Simulation summary

| crystal | space group | case | method | remark | result | observed |
|---|---|---|---|---|---|---|
| BaRhSO$_{6}$ | No. 149 | +2.25% shear strain between [0001] and [11-20] | HSEsol | doubtful: the cells may differ in a second way, such as a distortion that only some of them made, so their differences needn't come from the stated change | calculated E$_{g}$ 1.45 eV | - |
| TaW$_{5}$Mo | No. 42 | - | MACE-MPA-0 (machine-learned potential) | - | lowest optical-branch frequency at the BZ center (negative for an imaginary mode) 52.47 cm-1 | - |
| Zr$_{3}$TiSe$_{8}$ | No. 65 | - | DFT (PBEsol) | - | volume 24.9 Å3/atom | - |
| Al$_{5}$InNP$_{3}$As$_{2}$ | No. 6 | - | DFT (PBEsol) | - | bulk elastic modulus 83 GPa | - |
| SrMoO3 | Imma | +0.8% biaxial strain in the (001) plane | PET-OMAD-S (machine-learned potential) | - | volume 12.4 Å3/atom | - |
| Zn$_{2}$Sb$_{2}$O$_{7}$ | No. 12 | - | PET-OMAD-S (machine-learned potential) | - | bulk elastic modulus 73 GPa | - |
| C$_{4}$H$_{7}$BrINS$_{2}$ | No. 9 | - | rVV10 | - | m$_{h}$* (harmonic average over directions) 2.350 mₑ | - |
| Pt7Pd | Fm-3m | at 6 GPa | HSE06 hybrid DFT | - | calculated E$_{g}$ 0.00 eV | - |
| Cs$_{3}$In$_{3}$As$_{2}$ | No. 166 | - | LDA (VWN) | - | density of states within about 0.2 eV of the Fermi energy 1.186 states/eV per atom | - |
| C20H16Br2 | P-1 | -1.5% biaxial strain in the (001) plane | rVV10 | - | volume 10.0 Å3/atom | unstrained C20H16Br2 (P-1): volume 10.60 Å³/atom (133 K, diffraction) |
| CrRh3 | Pm-3m | spins tetrahedral | DFT (PBEsol) | - | volume 13.1 Å3/atom | - |
| TiMoSiC$_{3}$ | No. 156 | - | DFT (PBEsol) | - | formation energy from the elements 0.09 eV atom⁻¹ | - |